DFT results

We ran PET-OMat-S (machine-learned potential) on ordered Ta0.75Nb0.25Ir2 (P3m1) (remark: without LO-TO splitting) and found that its ω_max(Γ) is 283 cm-1.

We ran PBEsol on PbCrSi (C2) and found that its magnetization M is 0.67 Bohr magnetons per atom.

We ran PBEsol on a 2D sheet of ordered In0.5Ga0.5S (biaxial strain ε∥ = -1.5%) and found that its energy relative to the unstrained structure is 4.395 meV/atom and its mean in-plane 2D stress (positive = tensile) is -1.432 N/m.

We ran PBE on a 2D sheet of Bi5 S9 Sb1 and found that its average nearest-neighbor distance is 2.748 Å, its out-of-plane distance between the outermost atoms is 6.623 Å, its cell length a is 6.990 Å and its average first-shell bond length around the S site is 2.863 Å.

When ordered Sn0.5Si0.5O2 (Cmmm) (with the lattice vectors of SnGeO4) is calculated with HSE06@PBE, the calculated minimum direct band gap is 2.532 eV.

We ran PBE+D3(BJ) on As3 Ca4 Cd4 Cl4 P1 (P-6m2) (remark: doubtful: the gap is so narrow that the bands may be crossed or inverted) and found that its calculated bandgap energy is 0.05 eV.

We ran PBEsol on Hf1 N2 Nb1 (Cm) ((001) plane strained biaxially by +2%) and found that its calculated bandgap energy is 0.00 eV.

We ran PBEsol on Hf1 N2 W1 (P-6m2) (P-6m2 atomic arrangement with 25% mixed pairs) and found that its density of electronic states g(E) within roughly 0.4 eV on either side of the Fermi level is 0.177 states/eV per atom.

We ran PBEsol on BaNiF4 (Cmc21) (-1.5% uniaxial strain along [100]) and found that its first-shell Ba bond distance (max.) is 2.776 Å and its average lateral strain is 0.679 %.

When face-centered cubic Pt is calculated with revPBE, the elastic tensor component C44 is 67.68 GPa. Experimentally, Pt (Fm-3m) has a C44 of 76.5 GPa (fcc).

We ran MACE-MPA-0 (machine-learned potential) on Al1 O4 P1 (I-4) ((001) plane strained biaxially by -1.5%) and found that its volume is 16.0 A^3/atom. In experiments on unstrained Al1 O4 P1 (I-4), the volume is 12.94 Å³/atom (diffraction).

We ran GW (G₀W₀@PBE) on ordered Mg0.5Zn0.5O (P3m1) (external pressure of 5 GPa) and found that its calculated bandgap energy is 3.54 eV. Experimentally, Mg0.5Zn0.5O (alloy, P63mc) has a band gap of 4.5 eV (film).

When O8 Ti1 V3 (P2/m) (external pressure of 5 GPa) is calculated with LDA, the magnetization M is 0.23 Bohr magnetons per atom.

When Hf3 Mo3 Sn2 (R32) is calculated with SevenNet-l3i5 (machine-learned potential) (remark: without LO-TO splitting), the ω_max(Γ) is 212 cm-1.

When Pt1 S1 Se1 (P3m1) is calculated with optB86b-vdW, the volume is 20.5 A^3/atom.

We ran LDA on Ge1 In1 Sb1 Se4 (I-4m2) and found that its volume is 24.2 A^3/atom.

When ordered Ta0.5Nb0.5As (R-3m) is calculated with PBEsol, the formation energy from the elements is -0.16 eV atom⁻¹.

We ran PBE+D3(BJ) on ordered Cd0.5Hg0.5Br2 (P-4m2) ((001) plane strained biaxially by +2%) and found that its volume is 33.3 A^3/atom.

We ran rVV10 on hexagonal Ge2Sb2Te5 ((0001) plane strained biaxially by -0.8%) and found that its volume is 31.4 A^3/atom.

We ran rSCAN on a sheet of SnS2 (+3% biaxial strain in its plane) and found that its E_vac − E_VBM is 7.36 eV.

When paramelaconite (Cu4O3) is calculated with PBE, the density of electronic states g(E) within roughly 0.4 eV on either side of the Fermi level is 0.447 states/eV per atom, the spin polarization ratio near the Fermi energy is 3.93 % and the max. atomic spin moment ms is 0.286 μ_B. Experimentally, Cu4O3 (I41/amd) has an ordered moment of 0.46 μB (single crystal, for Cu, single-crystal neutron diffraction).

When Li2RhPtGa4 (R-3m) (+1% biaxial strain in the (0001) plane) is calculated with PBE, the cell length a is 4.384 Å, the c lattice constant is 21.20 Å, the mass density is 8.339 g/cm3, the average nearest-neighbor distance is 2.625 Å, the shortest Rh nearest-neighbour distance is 2.606 Å and the first-shell Rh bond distance (max.) is 2.666 Å.

When GeSi2O6 (C2) (-2.4% uniaxial strain along [100]) is calculated with PBE, the cell length a is 8.599 Å, the b-axis lattice constant is 5.020 Å, the c lattice constant is 5.603 Å, the mass density is 3.087 g/cm3, the average nearest-neighbor distance is 1.644 Å and the shortest Si nearest-neighbour distance is 1.627 Å.

We ran PET-MAD-S 1.6 (machine-learned potential) on SrZrN2 (R-3m) (-2.4% biaxial strain in the (0001) plane) and found that its energy relative to the unstrained structure is 20.41 meV/atom and its half-trace of the in-plane stress tensor (compression negative) is -9.723 GPa.

We ran r²SCAN on Co2 Hg1 Ti1 (Fm-3m) (with the lattice vectors of TiCo2Sn) (remark: doubtful) and found that its density of electronic states g(E) within roughly 0.2 eV on either side of the Fermi level is 0.967 states/eV per atom, its mean magnitude of the group velocity on the Fermi surface is 3.061 10⁵ m/s, its spin polarization ratio near the Fermi energy is -39.11 %, its arithmetic mean of the Voigt and Reuss shear moduli is 63.75 GPa, its E_VRH is 167.9 GPa and its elastic tensor component C11 is 199.3 GPa.

We ran PBE on a 2D sheet of Au1 In1 Se2 and found that its cell length a is 4.358 Å, its average nearest-neighbor distance is 2.601 Å and its out-of-plane distance between the outermost atoms is 3.730 Å.

When O5 Ta2 (Pmmn) ((100) in-plane biaxial strain of -1.5%, no out-of-plane cell relaxation) is calculated with r2SCAN+D3(BJ), the effective mass of electrons is 0.44 m₀.

We ran PBE on GaAlO3 (R3c) (-2% biaxial strain in the (0001) plane) (remark: doubtful) and found that its half-trace of the in-plane stress tensor (compression negative) is -10.42 GPa.

We ran r2SCAN+rVV10 on Ga2SeS (P-6m2) (-3.6% biaxial strain in the (0001) plane, other dimensions held) and found that its calculated minimum direct band gap is 2.497 eV.

We ran LDA on Ba1 Ca1 Cl2 F2 (P4mm) (+1.6% [001] uniaxial strain) and found that its cell length a is 4.015 Å, its c lattice constant is 6.997 Å, its mass density is 4.215 g/cm3, its average nearest-neighbor distance is 2.604 Å, its shortest F nearest-neighbour distance is 2.349 Å and its first-shell F bond distance (max.) is 3.027 Å.

When O3 Pb1 Zr1 (Amm2) (-1.5% [010] uniaxial strain) is calculated with PBEsol, the cell length a is 4.134 Å, the b-axis lattice constant is 5.776 Å, the c lattice constant is 6.035 Å, the mass density is 7.985 g/cm3, the average nearest-neighbor distance is 2.096 Å and the shortest Pb nearest-neighbour distance is 2.364 Å. In experiments on O3 Pb1 Zr1 (Amm2), a = 4.134, b = 5.89, c = 5.897 Å (diffraction, on the paper's own axes). In experiments on unstrained O3 Pb1 Zr1 (Pbam), the density is 8.3 g/cm³.

When PdTe2 (Pa-3) (at 2 GPa) is calculated with PBEsol, the cell length a is 6.552 Å, the mass density is 8.539 g/cm3, the average nearest-neighbor distance is 2.706 Å, the shortest Te nearest-neighbour distance is 2.706 Å, the first-shell Te bond distance (max.) is 2.966 Å and the relative volume change is -2.033 %. Experiment gives PdTe2 (CdI2 type, P-3m1) at ambient pressure a density of 8.29 g/cm³ (polycrystal).